DFT results

At the LDA level, C₈H₇BrS₂ (P1̄) shows a directionally averaged hole effective mass (harmonic mean) of 2.501 m_0.

At the r²SCAN level, F₆MnTi (P1̄) (-3% biaxial strain in the (010) plane) (remark: doubtful) shows an electron effective mass m* of 6.66 m_0.

According to GGA-PBEsol, MnRu₃ (Pmmn) (on the lattice of MnFe3) has an average nearest-neighbor distance of 2.372 Å and a ⟨dNN⟩ (Ru site, 12-fold coordination) of 2.413 Å.

According to HSE06+D3, alpha-CF₄ (C2/c) has a computed smallest valence-to-conduction band gap at the same k-point of 11.86 eV.

At the GGA-PBEsol level, Ge₃S₂Sn₂Te₃ (R3m) shows a formation energy from the elements of -0.21 eV per atom.

According to optB86b-vdW+U+SOC, Pb2CN2Cl2 (C2/m) has a computed smallest valence-to-conduction band gap at the same k-point of 2.187 eV.

At the r²SCAN level, AuCu₅P (P4/mmm) shows a crystallographic density Dx of 9.753 g/cm^3, an average nearest-neighbor distance of 2.419 Å, a length of lattice vector a of 3.856 Å, a lattice constant c of 6.249 Å and a ⟨dNN⟩ (Au site, 12-fold coordination) of 2.678 Å.

At the GGA-PBEsol level, HfS₄V (I4̄) (spins ferromagnetic) (remark: doubtful: the average over energy may be far from the value at the Fermi level itself, and can even change the other way) shows a mean density of states in a window of roughly ±0.4 eV centred on EF of 0.498 states/eV per atom.

According to HSE06+D3, BGaN₂ (P6̄m2) (at 3 GPa) has a length of lattice vector a of 2.902 Å, a lattice constant c of 6.547 Å, a crystallographic density Dx of 3.774 g/cm^3, an average nearest-neighbor distance of 1.676 Å, a shortest center-to-vertex distance in the Ga coordination polyhedron of 1.676 Å and a first-shell Ga bond distance (max.) of 1.676 Å.

At the HSEsol level, Co5Ni (Cmmm) shows a mean density of states in a window of roughly ±0.2 eV centred on EF of 0.398 states/eV per atom, a spin polarization near the Fermi level of -55.56 % and a maximum local spin moment of 2.099 μ_B.

At the GGA-PBEsol level, Mn3Co2PtNi2 (Fmm2) (remark: doubtful) shows a length of lattice vector a of 7.050 Å, a lattice parameter b of 7.122 Å, a lattice constant c of 7.300 Å, a crystallographic density Dx of 10.78 g/cm^3 and an average nearest-neighbor distance of 2.473 Å.

According to TM, C₁₀H₈N₂S (P1̄) has a computed smallest valence-to-conduction band gap at the same k-point of 3.273 eV.

According to HSE06, La3Y2ScO9 (P3m1) has a formation energy from the elements of -3.57 eV per atom.

According to GGA-PBEsol, Cu₃Mg (Pm3̄m) has a lowest zone-centre optic mode frequency (negative when imaginary) of 151.8 cm^-1.

At the r²SCAN level, In3Ga3PSb5 (Pmm2) (-3.6% biaxial strain in the (001) plane) shows a length of lattice vector a of 5.354 Å, a lattice parameter b of 5.403 Å, a lattice constant c of 10.11 Å, a crystallographic density Dx of 6.778 g/cm^3, an average nearest-neighbor distance of 2.756 Å and a shortest center-to-vertex distance in the Sb coordination polyhedron of 2.615 Å.

At the HSE06 level, Au₃MnNaTe₄ (P4̄3m) (on the lattice of NaAu3TiTe4) shows a computed bandgap of 0.00 eV.

At the HSE06 level, AuFSrTe (P4/nmm) shows an electron effective mass m* of 0.23 m_0.

According to MACE-MPA-0 (machine-learned potential), Hf₂SSeTe₂ (Pmm2) (at 0.5 GPa) has a mean atomic volume of 28.9 A^3/atom.

According to GGA-PBEsol, NbO (Pm3̄m) (+0.75% uniaxial strain along [111]) has a mean atomic volume of 12.3 A^3/atom. When unstrained NbO (Pm-3m) is measured, the volume is 12.44 Å³/atom (diffraction).

According to LDA, Ba3SnHf2O9 (P4/mmm) (at 1.5 GPa) has a directionally averaged hole effective mass (harmonic mean) of 1.196 m_0.

At the SCAN level, Nb₅P₆Ta (Amm2) (-2% biaxial strain in the (100) plane) shows a mean density of states in a window of roughly ±0.4 eV centred on EF of 0.246 states/eV per atom.

According to HSE06, Li₃O₄P (I4̄2m) has a mean atomic volume of 9.6 A^3/atom. When Li3O4P (Pnma) is measured, the volume is 9.93 Å³/atom (diffraction).

According to GFN1-xTB (tight binding), Al₄As₄InSb (R3m) (+1% biaxial strain in the (0001) plane) has an E(ε) − E(0) of 1.374 meV atom⁻¹ and an average in-plane stress (σxx + σyy)/2 (tensile > 0) of 0.973 GPa.

At the rev-vdW-DF2 level, C₇H₈Cl₂O₄ (C2) shows a computed smallest valence-to-conduction band gap at the same k-point of 3.557 eV.

According to HSE06, AgK₂Rb₃Sb₂ (R3̄m) has a computed bandgap of 1.29 eV.

At the MS-B86bl level, VW₃ (Immm) (-1.6% biaxial strain in the (010) plane) shows a mean density of states in a window of roughly ±0.2 eV centred on EF of 0.400 states/eV per atom and a Fermi velocity averaged over the Fermi surface of 7.211 10⁵ m/s.

At the HSE06 level, Al₄As₄SZn (R3m) (-3.6% biaxial strain in the (0001) plane, other dimensions held) shows an electron effective mass m* of 0.32 m_0.

At the MACE-MPA-0 (machine-learned potential) level, Al₂FeHg₂Mn₃ (Fmmm) shows a G_VRH of 57.70 GPa, an isotropic Young's modulus in the Voigt–Reuss–Hill (VRH) scheme of 147.2 GPa, a Hill-averaged Poisson ratio of 0.276, a polycrystalline longitudinal elastic wave velocity vl of 4.511 km/s, a transverse sound velocity vt of the polycrystalline aggregate of 2.510 km/s and an elastic Debye temperature θD of 335.1 K.

According to HSE06, ordered Ga₀.₆₂₅Al₀.₃₇₅P (Amm2) has a length of lattice vector a of 3.865 Å, a lattice parameter b of 15.46 Å, a lattice constant c of 10.93 Å, a crystallographic density Dx of 3.445 g/cm^3, an average nearest-neighbor distance of 2.365 Å and a shortest center-to-vertex distance in the Ga coordination polyhedron of 2.365 Å.

According to r²SCAN, B₃InNP₃ (Pm) has a mean density of states in a window of roughly ±0.2 eV centred on EF of 0.180 states/eV per atom.

According to HSE06+D3(BJ), CF₂Sc₂ (R3̄m) (+1.5% shear strain between [11-20] and [0001]) has a computed smallest valence-to-conduction band gap at the same k-point of 2.350 eV.

At the r²SCAN level, Ag₃Na₂P₂Rb (R3̄m) shows a mean atomic volume of 23.8 A^3/atom.